| Crystal | Space group | System | Theory | Remark | Result | experiment |
|---|---|---|---|---|---|---|
| Rh2Co5 | R-3m | Ir_Co center (site 1 of 3), 20% Ir-doped | PBEsol+DMFT | - | maximum long-time d-shell magnetic moment in the paramagnetic phase 0.867 Bohr magnetons; largest unscreened (instantaneous) d-shell local moment 1.676 Bohr magnetons | - |
| ordered Sc0.2In0.8N | Cm | - | PET-OMAD-S (machine-learned potential) | without LO-TO splitting | highest optical phonon frequency at Γ 591 cm^-1 | - |
| Mn4FeGe3 | P-31m | neutral Fe-on-Ge antisite, 32-atom cell | DFT-HSE06 | - | mean density of states in a window of roughly ±0.4 eV centred on EF 0.294 states/eV per atom; spin polarization near the Fermi level -21.96 %; total magnetization of the cell 69.69 Bohr magnetons; maximum local spin moment 3.944 Bohr magnetons | - |
| AuAsTe | P-1 | H_i^{0} center, 30-atom supercell | DFT (LDA) | - | mean density of states in a window of roughly ±0.4 eV centred on EF 0.338 states/eV per atom | - |
| TaNb3V2C3 | P3m1 | - | r2SCAN+SOC | - | mean density of states in a window of roughly ±0.4 eV centred on EF 0.451 states/eV per atom | - |
| AlB3N3As | Pm | - | TM | - | mean density of states in a window of roughly ±0.4 eV centred on EF 0.154 states/eV per atom | - |
| AgTeI(110) surface | C2/m | t_film = 11.7 Å | PET-OMat-S (machine-learned potential) | - | specific surface energy 0.22 J/m2 | - |
| Ta2PdSe6 | C2/m | - | r2SCAN+rVV10 | - | mean density of states in a window of roughly ±0.4 eV centred on EF 0.156 states/eV per atom | - |
| Ag2BiInS4 | Pmn2_1 | Hg_In center, on 1 of 4 sublattice sites | BEEF-vdW | doubtful: the moment doesn't fit the electron count, so bands are partly filled on this k-mesh | total magnetization of the cell 0.834 Bohr magnetons; maximum local spin moment 0.063 Bohr magnetons | - |
| Pd3Au7 | C2/m | - | EAM (force field) | - | isotropic shear modulus μ (Hill approximation) 34.18 GPa; Young's modulus (Voigt–Reuss–Hill average) 96.24 GPa; νH 0.408 | - |
| ScPd5Ag2 | I4/mmm | - | r2SCAN+D3(BJ) | - | calculated energy gap 0.00 eV | - |
| Mn2CuCoSe4 | P-42m | - | DFT-PBEsol | doubtful | mean atomic volume 21.1 Å³/atom | - |
| CuPN2 | I-42d | Re substituting for P, 1 in 10 | HSEsol | - | calculated widest band gap in the vicinity of the Fermi level 1.359 eV; calculated occupied-unoccupied gap 1.359 eV | - |
| ZnO(11-20) surface | R3m | t_film = 9.7 Å | r2SCAN+D3(BJ)-ATM | - | specific surface energy 1.29 J/m2 | - |
| Zr2BiAs | P63/mmc | In substituting for Bi, 1 in 8 | DFT-PBEsol | - | substitutional energy 1.15 eV | - |
| trirutile MgTa2O6 | - | Ru_Ta center, on 1 of 8 sublattice sites | GW (G0W0 from r2SCAN) | - | calculated widest band gap in the vicinity of the Fermi level 2.489 eV; calculated occupied-unoccupied gap 2.489 eV | undoped MgTa2O6 (P42/mnm): band gap 4.28 eV (absorption edge in optical transmission) |
| B20 FeSi | - | Sn_Fe center, 6.25% Sn-doped | DFT-PBEsol | - | lattice parameter a 4.459 Å; average nearest-neighbor distance at the 13-coordinate dopant site 2.657 Å; relative change in volume per atom 3.805 % | - |
| AgCN$_4$H$_4$ | P$\bar{1}$ | neutral nitrogen-on-silver antisite, 40-atom simulation cell | B3PW91 | doubtful: differences from other cells or methods may come from unequal k-meshes, smearings or other settings | maximum local spin moment 0.995 Bohr magnetons | - |
| Zr5AgIn4 | P4/mmm | - | DFT-HSE06 | - | mean density of states in a window of roughly ±0.2 eV centred on EF 0.501 states/eV per atom | - |
| VAl12 | Im-3 | Ga_Al center, on 1 of 24 sublattice sites | PET-OMat-S (machine-learned potential) | - | substitutional energy 0.10 eV | - |
| BaTiPt | P4/nmm | Au_Pt center, on 1 of 8 sublattice sites | MS0 | - | mean density of states in a window of roughly ±0.4 eV centred on EF 1.092 states/eV per atom | - |
| Ba3Ni2O6 | I4/mmm | Cd substituting for Ni, 1 in 8 | PBEsol+DMFT | - | maximum long-time d-shell magnetic moment in the paramagnetic phase 1.181 Bohr magnetons; largest unscreened (instantaneous) d-shell local moment 1.568 Bohr magnetons | - |
| CaSn3GeO9 | C2 | - | MACE-MPA-0 (machine-learned potential) | - | vt (polycrystal) 2.244 km s⁻¹; ΘD (elastic) 307.1 K | - |
| ordered ZrFe4Si0.5Ge1.5 | Amm2 | - | DFT-PBEsol | - | energy of mixing ΔE_mix (reference states: ZrFe4Si2 and ZrFe4Ge2, both in space group P42/mnm) 0.164 meV atom⁻¹; νH 0.297; longitudinal sound speed in the polycrystalline material 6.379 km s⁻¹; vt (polycrystal) 3.425 km s⁻¹; ΘD (elastic) 487.2 K | - |
| ordered LaP0.8As0.2 | - | thin film exposing the (001) face, ~11 Å thick ({110} of the parent cubic lattice), outermost La replaced by Ce | DFT-PBEsol | - | mean nearest-neighbour distance 2.878 Å; vertical distance between the top and bottom atoms 8.321 Å; shortest interatomic distance between a substituted site and the remainder of the film 2.797 Å | - |
| Cs2GeF2Br4 | I4/mmm | - | DFT-r2SCAN | - | mean atomic volume 32.6 Å³/atom | - |
| Y3IrPdAgIn3 | P3 | v_In^{0} center, 27-atom supercell, elemental reference states | DFT-PBEsol | - | E_f 1.28 eV | - |
| Sr2CuAgZn | Cm | - | DFT-PBEsol | - | vt (polycrystal) 1.683 km s⁻¹; ΘD (elastic) 193.0 K | - |
| ordered Ga0.5Al0.5P0.25As0.75 | Cm | Ge_As center (site 4 of 4), on 1 of 12 sublattice sites | DFT-HSE06 | - | calculated widest band gap in the vicinity of the Fermi level 1.683 eV; calculated occupied-unoccupied gap 0.000 eV | - |
| CaIrO3(110) surface | Cmcm | t_film = 6.0 Å | BLYP | - | electron work function 4.08 eV | - |
| Ba3SiCl2 | Immm | v_Si^{0} center, 30-atom supercell | DFT-r2SCAN | - | calculated occupied-unoccupied gap 0.000 eV | - |
| CuAlI4 | I-4 | In substituting for Al, 1 in 5 | LAK | - | calculated widest band gap in the vicinity of the Fermi level 2.389 eV; calculated occupied-unoccupied gap 2.389 eV | - |